First-principles data

AmOCl in P4/nmm, neutral Li_{i}, 24-atom cell by mBEEF -> net spin moment of the cell 49 μB, largest spin moment on one atom 6.244 μB
BiCa2SbO6 in R3, Pb_{Bi}, 1 in 4 by TASK -> net spin moment of the cell 1 μB, largest spin moment on one atom 0.235 μB
BiAuCs2 in Cmcm, neutral v_{Cs}, 32-atom cell, from the pure elements by r2SCAN -> formation energy 1.44 eV
Ga2In2AsSb3(11-20) in P3m1, 8.8 Å film by HSE06 -> calculated smallest direct gap 1.508 eV
Ba2Ta2O7 in C2/m by LDA -> calculated smallest direct gap 4.076 eV
RbKAg2Cl6 in P-1 by PBEsol -> volume 28.8 Å³/atom
Al4N3P(11-20) in P3m1, 6.5 Å film by PET-MAD-S 1.6 (machine-learned potential) -> surface energy 1.20 J/m2
Mo2Se3Te in Pm, sheet, 3 layers by r²SCAN+D3(BJ) (remark: doubtful) -> work function 5.37 eV
A15 Ta3Au in Pm-3n, Mg substituting for Au, 1 in 8 by PET-OMat-S (machine-learned potential) -> substitution energy 1.31 eV
Zn4Ni5Ir(101) in P4/mmm, 7.8 Å film by LDA (remark: doubtful: it includes the strain energy of another functional's geometry) -> surface energy 2.93 J/m2
CaKAs(100) in P4/nmm, 10.1 Å film by HSE06 -> mean distance to the nearest neighbour 2.999 Å, distance between the film's outermost nuclei 7.643 Å, shortest distance between two atoms 2.833 Å
In3Cu2Co in C2/m by vdW-DF2 -> volume 18.7 Å³/atom
GaRu2V in P4_2/mmc by r2SCAN -> density of states within about 0.4 eV of the Fermi level 0.377 states/eV per atom
ZrTiPd2Cu2In2 in P-4m2, Cd substituting for In (14-fold site), 1 in 8 by HSE06 (remark: doubtful: it includes the strain energy of another functional's geometry) -> substitution energy 0.75 eV
Rh3Nb in Pm-3m by SCAN -> density of states within about 0.4 eV of the Fermi level 0.548 states/eV per atom
SrGeO3 in Pm-3m, Zr_{Sr}, 1 in 8 by HSE06 -> calculated widest gap near the Fermi level 2.094 eV, calculated gap between filled and empty levels 0.000 eV; vs experiment: undoped SrGeO3 (cubic perovskite, Pm-3m): band gap = 2.7 eV
Ti2HfO(100) in Cmmm, 6.9 Å film by SCAN+rVV10 -> work function 4.11 eV
Cd4S3Se in R3m, Ga_{Cd} (site 1 of 8), 1 in 24 by PBEsol (remark: doubtful: the cell, or its vacuum, may be too small for this result) -> calculated widest gap near the Fermi level 0.331 eV
WC-type WN, As_{N}, 1 in 18 by HSE12s (remark: doubtful: the cells may differ in a second way, such as a distortion that only some of them made, so their differences needn't come from the stated change) -> density of states within about 0.4 eV of the Fermi level 0.360 states/eV per atom
SiO2 in P6_322, Sb_{Si}, 1 in 12 by HSE06 (remark: doubtful: it includes the strain energy of another functional's geometry) -> substitution energy 7.10 eV
Ga5Hf2(100) in P4/mbm, 4.7 Å film by MACE-MPA-0 (machine-learned potential) -> surface energy 1.31 J/m2
Sn3Si3N8 in Pm by MACE-MPA-0 (machine-learned potential) -> bulk modulus 137 GPa
BaSrCa2Pt in P4/mmm, neutral Ca-on-Ba antisite, 30-atom cell by r²SCAN+rVV10 -> density of states within about 0.4 eV of the Fermi level 0.728 states/eV per atom
Co6TiSi6(10-11) in P6/mmm, 7.3 Å film by PBEsol -> work function 5.09 eV
Pt5MnP in P4/mmm by vdW-DF2 -> density of states within about 0.4 eV of the Fermi level 0.447 states/eV per atom, spin polarisation near the Fermi level 30.34 %, largest spin moment on one atom 3.841 μB; vs experiment: ordered moment = 3.051 μB (for Mn, 9 K, powder neutron diffraction)
Ca2PdAu in P21/m by SevenNet-0 (machine-learned potential) (remark: without LO-TO splitting) -> highest zone-center phonon frequency 169 cm-1
Co4Ir3 in R3m by MACE-MPA-0 (machine-learned potential) -> bulk modulus 266 GPa
SnZr3Te8 in P6_3mc, neutral Te_{i}, 24-atom cell, from the pure elements by HSE06 (remark: doubtful: it includes the strain energy of another functional's geometry) -> formation energy -0.16 eV
Ga4BP4Sb, (11-20) film, about 8 Å thick (on the ordered crystal's own axes), with N for the outermost P by HISS -> calculated smallest direct gap 1.042 eV
SrBaNaO6At in F-43m by PET-MAD-S 1.6+D3(BJ) (machine-learned potential) (remark: doubtful: the cell and its end members may not have kept one structure) -> energy of mixing from NaBa2O6At and NaSr2O6At in the Fm-3m structure 4.981 meV/atom
BaIrSbO6 in P312 by HSE06 -> volume 15.5 Å³/atom
IrLaCa2Sr in P4/mmm, neutral v_{Ca} (site 2 of 2), 30-atom cell, from the pure elements by PET-OMat-S (machine-learned potential) -> formation energy 1.06 eV